Calculated properties

DFT-PBE predicts that Cu2AlGaO4 (P-3m1) ((10-10)-plane biaxial strain: -2.4%, cell clamped out of plane) has an average distance from each atom to its closest neighbor of 1.858 Å, a shortest Ga–neighbor distance in the first coordination shell of 1.962 Å and a longest Ga bond length in the first coordination shell of 1.981 Å.
DFT-PBE predicts that Li2TaNbO6 (R3) (ε_[0001] = +2%, uniaxial) has a direction-averaged hole mass m_h (harmonic mean) of 1.803 m₀, a strain energy E_s of 2.517 meV per atom and a uniaxial tensile stress (negative in compression) of 3.718 GPa.
vdW-DF2 predicts that Cd3SeTe2 (P3m1) (remark: without LO-TO splitting) has a highest optical phonon frequency at Γ of 161 cm⁻¹.
hybrid DFT (HSE06) gives AlP (P63mc) (in the AlAs lattice) a calculated energy gap of 2.9 eV. As measured, unstrained AlP (F-43m) has a band gap of 2.5 eV (4 K, excitonic edge of the indirect gap).
DFT-PBEsol gives Pb2SnHgTe4 (P4mm) a lattice parameter a of 4.456 Å, a c lattice constant of 12.59 Å, a calculated density of 8.263 g cm⁻³ and an average distance from each atom to its closest neighbor of 3.096 Å.
DFT-PBEsol gives GaBi (F-43m) (in the GaSb lattice) (remark: doubtful) an average DOS within approximately ±0.2 eV of the Fermi level of 0.068 states/eV per atom.
DFT-PBE gives Ga3AlAs2Bi2 (Pm) (ε_biax = +2% in the (001) plane) a mean atomic volume of 29 A^3/atom.
HSE06@PBE gives a two-dimensional (2D) nanosheet of Hf4P2TeSe3Cl2 (remark: doubtful: the step to a band edge, which was taken from another method's bands, may not hold here) an ionisation energy of 5.0 eV.
MACE-MPA-0 (machine-learned potential) predicts that IrCo (R-3m) has a mean atomic volume of 13 A^3/atom.
DFT-PBE predicts that MoCoSi (F-43m) has a ΔE_f of -0.2 eV per atom.
HSE06@PBE predicts that CdZnSn4O10 (Amm2) has a calculated energy gap of 2.3 eV.
PBE+U gives Cs2RbCrO3 (P21/c) a largest atomic spin magnetic moment of 2.890 Bohr magnetons.
HSE06@PBE gives Al3P2As (I-4m2) a calculated min. direct gap of 2.571 eV.
DFT-PBE predicts that Ba10InAl10Bi (Pmm2) (+0.8% biaxial strain in the (001) plane) has an average DOS within approximately ±0.4 eV of the Fermi level of 0.530 states/eV per atom.
DFT-PBE predicts that InAl4P5 (R3m) (ε_[0001] = -3%, uniaxial) has a mean atomic volume of 22 A^3/atom.
DFT (r2SCAN) predicts that HfSnS2Se2 (Pm) has a calculated energy gap of 0.0 eV.
RPBE gives NaLiSb2F12 (R-3m) (+1.6% biaxial strain in the (10-10) plane, other dimensions held) (remark: doubtful) a direction-averaged hole mass m_h (harmonic mean) of 5.334 m₀.
revPBE gives a sheet of PtTe2 (+1% biaxial strain in its plane) a strain energy E_s of 2.089 meV per atom and an average in-plane stress (tensile positive) of 0.786 N/m.
r2SCANh gives LuScSi2O7 (C2) (under 8 GPa) a calculated min. direct gap of 6.516 eV.
revTPSS gives Sc3In2GaN6 (P3m1) a CBM effective mass of 0.38 m₀.
vdW-DF-C09 predicts that PSeS (C2/m) has a CBM effective mass of 0.20 m₀.
DFT-PBE gives KSc2TaO6 (P4mm) a mean atomic volume of 13 A^3/atom.
DFT (LDA) gives LuGaO3 (P63/mmc) ((0001)-plane biaxial strain: +1%, cell clamped out of plane) (remark: doubtful: it includes the strain energy of another functional's geometry) a strain energy E_s of 6.980 meV per atom.
GW (G₀W₀@LDA) gives B2 RbCl (ε_biax = +1% in the (110) plane) a calculated min. direct gap of 7.765 eV. Experiment gives unstrained RbCl (rocksalt, Fm-3m) a band gap of 8.2 eV (80 K, direct, Γ15(3/2)-Γ1 interband threshold, optical absorption).